Calculated properties

B1 YS; PBEsol; elastic tensor component C44: 23.79 GPa; direction-averaged Drude plasma frequency: 6.950 eV; ρ × λ (directional average): 9.756 10⁻¹⁶ Ω m²; ν_VRH: 0.302; longitudinal wave speed cL in a polycrystal: 5.819 km/s; vt (polycrystal): 3.099 km/s; vs experimental value: C44 = 30 GPa, Poisson's ratio = 0.284 (NaCl type, polycrystal), longitudinal speed of sound = 5794 m/s (NaCl type, polycrystal), transverse speed of sound = 3181 m/s (NaCl type, polycrystal)
zinc-blende ZnS [F-43m], at 12 GPa; PBEsol; elastic tensor component C44: 45.62 GPa; ν_VRH: 0.390; longitudinal wave speed cL in a polycrystal: 6.008 km/s; vt (polycrystal): 2.549 km/s; θD^el: 333.2 K; vs experimental value: ZnS (cubic, F-43m) at ambient pressure: Debye temperature = 315 K (300 K); ZnS (sphalerite, F-43m) at ambient pressure: C44 = 44.6 GPa (single crystal, 298 K), Poisson's ratio = 0.29 (CVD material), longitudinal speed of sound = 5.36 km/s, transverse speed of sound = 2.56 km/s (mean value for mineral)
NaBiSe2 [R-3m, #166]; PET-OMAD-S (machine-learned potential); elastic tensor component C44: 24.02 GPa; ν_VRH: 0.251; longitudinal wave speed cL in a polycrystal: 3.240 km/s; vt (polycrystal): 1.867 km/s; θD^el: 207.3 K
LiBSnO4 [I-4]; PET-OMat-S (machine-learned potential); elastic tensor component C44: 47.54 GPa; ν_VRH: 0.272; longitudinal wave speed cL in a polycrystal: 5.659 km/s; vt (polycrystal): 3.168 km/s; θD^el: 464.9 K
Pb2SSe [P3m1, #156]; PBEsol; elastic tensor component C44: 35.75 GPa; ν_VRH: 0.253; longitudinal wave speed cL in a polycrystal: 2.953 km/s; vt (polycrystal): 1.699 km/s; θD^el: 186.3 K
LuBi2O4Cl [P4/mmm, #123]; PET-OMAD-S (machine-learned potential); elastic tensor component C44: 23.25 GPa; ν_VRH: 0.234; longitudinal wave speed cL in a polycrystal: 3.896 km/s; vt (polycrystal): 2.294 km/s; θD^el: 298.3 K
Al2CGe [P6_3/mmc, #194]; MACE-MPA-0 (machine-learned potential); elastic tensor component C44: 12.15 GPa; ν_VRH: 0.359; longitudinal wave speed cL in a polycrystal: 6.011 km/s; vt (polycrystal): 2.818 km/s; θD^el: 392.3 K
rock-salt TaC [Fm-3m, #225]; PBEsol; elastic tensor component C44: 183.0 GPa; ν_VRH: 0.228; longitudinal wave speed cL in a polycrystal: 6.685 km/s; vt (polycrystal): 3.970 km/s; θD^el: 589.7 K; vs experimental value: C44 = 190 GPa (B1, single crystal, neutron data), Poisson's ratio = 0.24 (298 K), Debye temperature = 616 K (calorimetric, per gram-atom basis, average or preferred value, low-temperature heat capacity)